In the lab, LiO (P63/mmc) shows an optical gap of 3.0 eV (powder, 295 K, UV/Vis diffuse reflectance). According to HSE06, LiO (C2/m) has a calculated band gap of 4.93 eV.
According to PBEsol, Mg₂HgZn₂Se₅ (I-4m2, no. 119) has a bulk modulus of 55 GPa.
At the SOGGA11 level, HgPb₂I₄ (C2/m, no. 12) shows a mean electronic relative permittivity of 4.176 and a long-wavelength refractive index (mean over directions) of 2.043.
According to SevenNet-l3i5 (machine-learned potential), CaAg2Zn2 (I4/mmm) has a volume of 20.8 Å³ per atom.
According to PBEsol, Sc₂Pb (P6₃/mmc, no. 194) has a calculated band gap of 0.00 eV.
When unstrained Fe0.5Ni0.5 (alloy, Fm-3m) is measured, the ordered moment is 2.54 μB (single crystal, for Fe, 300 K, disordered, neutron scattering). At the optPBE-vdW level, L10 NiFe (uniaxial strain ∥ [100]: -3%) shows a density of states within about 0.2 eV of the Fermi level of 0.658 states/eV per atom, a mean Fermi velocity of 4.390 10⁵ m/s, a spin polarisation near the Fermi level of -36.48 %, a largest spin moment on one atom of 2.575 μB and a uniaxial stress, positive in tension of -9.105 GPa.
At the r2SCAN level, BaB2GeO6 (R-3) shows a calculated band gap of 4.97 eV.
According to optPBE-vdW, CdZnSSe (Pmm2, no. 25) ((001)-plane biaxial strain: +2.4%) has a volume of 25.4 Å³ per atom.
At the MACE-MPA-0+D3(BJ) (machine-learned potential) level, Cs₃RbAs₄H₄ (P1, no. 1) (at a pressure of 3 GPa) shows a lowest optical phonon at the zone centre (negative if imaginary) of 42.75 cm⁻¹.
At the MACE-MPA-0 (machine-learned potential) level, Sr4HfGe3O12 (P-1) shows a lowest optical phonon at the zone centre (negative if imaginary) of 15.65 cm⁻¹.
According to r2SCAN, FePO (P2₁/c, no. 14) has a volume of 10.9 Å³ per atom.
According to HISS+SOC, CuAgHgSnSe₂Te₂ (C2, no. 5) (remark: doubtful) has a calculated band gap of 0.42 eV.
According to SevenNet-0 (machine-learned potential), Co₂MnAl (P4/mmm, no. 123) has a shear modulus (Hill average) of 64.99 GPa, a Young's modulus (Hill average) of 175.0 GPa, an elastic constant C11 of 282.8 GPa, an elastic constant C12 of 105.2 GPa, an elastic constant C13 of 176.4 GPa and an elastic constant C33 of 231.6 GPa.
According to PBEsol, AlB2PAs2 (Imm2) (+3.6% uniaxial strain along [010]) has a lowest optical phonon at the zone centre (negative if imaginary) of 141.3 cm⁻¹, a mean lattice thermal conductivity at 300 K of 88.77 W/(m K) and a mean lattice thermal conductivity at 300 K with a single isotope of each element of 89.64 W/(m K).
At the MACE-MPA-0 (machine-learned potential) level, LaCePt₂In₆ (Amm2, no. 38) shows a highest zone-centre vibration of the computed cell of 197.1 cm⁻¹.
At the OFR2 level, Al₂InGaTe₂SeS (Cm, no. 8) (remark: doubtful: it includes the strain energy of another functional's geometry) shows an energy of mixing from In3GaTe2SeS and Al3GaTe2SeS in the Cm structure of -6.326 meV/atom.